Compound & Space group & Case & Theory & Remark & Computed band gap [eV] & observed \\
\hline
TiSnSe$_{4}$ & Pmn2$_{1}$ & 2D form, 1 ML & rev-vdW-DF2 & - & 0.0 & - \\
ReFe3 & P63/mmc & (0001) surface, 10.0 Å film & GGA-PBE & doubtful & 0.0 & - \\
Al$_{4}$As$_{3}$Sb & Cm & (010)-oriented surface, 6.2 Å thick & HSE06@PBE & doubtful: the step to a band edge, which was taken from another method's bands, may not hold here & 0.8 & - \\
BiAs3Sb4Se6Te6 & Pm & - & HSE & doubtful: the step to a band edge, which was taken from another method's bands, may not hold here & 0.3 & - \\
ZrSi2 & Fddd & (001) surface, 6.7 Å film & GGA-PBE & - & 0.0 & bulk ZrSi2 (Cmcm): band gap 0 eV (metallic, no gap) \\
GeSi$_{3}$O$_{8}$ & Pmmm & - & HSE06@PBE & - & 5.6 & - \\
SnGeS$_{4}$ & P2/m & 2D form, 3L & PBE0@PBE & - & 2.3 & - \\
niobium mononitride & I4$_{1}$md & - & HSE06@PBE & - & 0.9 & NbN (Fm-3m): band gap 0 eV (a metal, no gap) \\
LuTe & P63/mmc & (11-20) surface, 10.0 Å film & rVV10 & - & 0.0 & - \\
cubic diamond (carbon) & - & (111)-oriented surface, H-terminated 10.3 Å slab & GGA-PBE & - & 2.8 & bulk C (diamond, Fd-3m): band gap 5.5 eV (bulk) \\
AuIn2 & Fm-3m & (111) surface, 11.3 Å film & PBE+D3(BJ) & - & 0.0 & bulk AuIn2 (Fm-3m): band gap 0 eV (a metal, no gap) \\
3C-silicon carbide & F$\bar{4}$3m & - & HSE & - & 2.3 & band gap 2.39 eV (3C) \\
tungsten & - & (110)-oriented surface, 15.6 Å thick & GGA-PBEsol & - & 0.0 & bulk W (Im-3m): band gap 0 eV (a metal, no gap) \\
BaSeS3 & P21/m & (100) surface, 5.4 Å film & GLLB-SC & - & 2.8 & - \\
B1 zinc(II) oxide & - & (001)-oriented surface, 10.7 Å thick & HSEsol & - & 2.4 & bulk ZnO (P63mc): band gap 3.2 eV (300 K) \\
cotunnite (lead(II) chloride) & - & - & GGA-PBEsol & - & 3.7 & band gap 4.88 eV (orthorhombic, 298 K) \\
Mn$_{2}$FeSn & Ama2 & (100)-oriented surface, 8.6 Å thick & DFT-LDA & - & 0.0 & - \\
ZrSiO4 & I-4m2 & - & HSE & - & 6.4 & ZrSiO4 (amorphous): band gap 6.0 eV \\
beta-indium monoselenide & - & 2D form, 1 ML & PBE0@PBE & - & 3.0 & InSe (P63/mmc): band gap 1.34 eV (as the energy of the lowest free exciton, at 17 K, by optical absorption, on a single crystal) \\
CdHgTe$_{2}$ & P3m1 & (11$\bar{2}$0)-oriented surface, 11.5 Å thick & HSE & - & 1.6 & - \\
gamma-SiGe$_{2}$N$_{4}$ & - & - & GGA-PBEsol & - & 1.6 & - \\
3R-tungsten disulphide & - & - & LDA (VWN) & - & 0.9 & optical gap 2.07 eV (3R) \\
PbCdSSe & R3m & (11$\bar{2}$0)-oriented surface, 10.4 Å thick & HSE & - & 2.3 & - \\
Ag2BrCl & P-4m2 & - & HSE06+D3(BJ) & - & 2.6 & - \\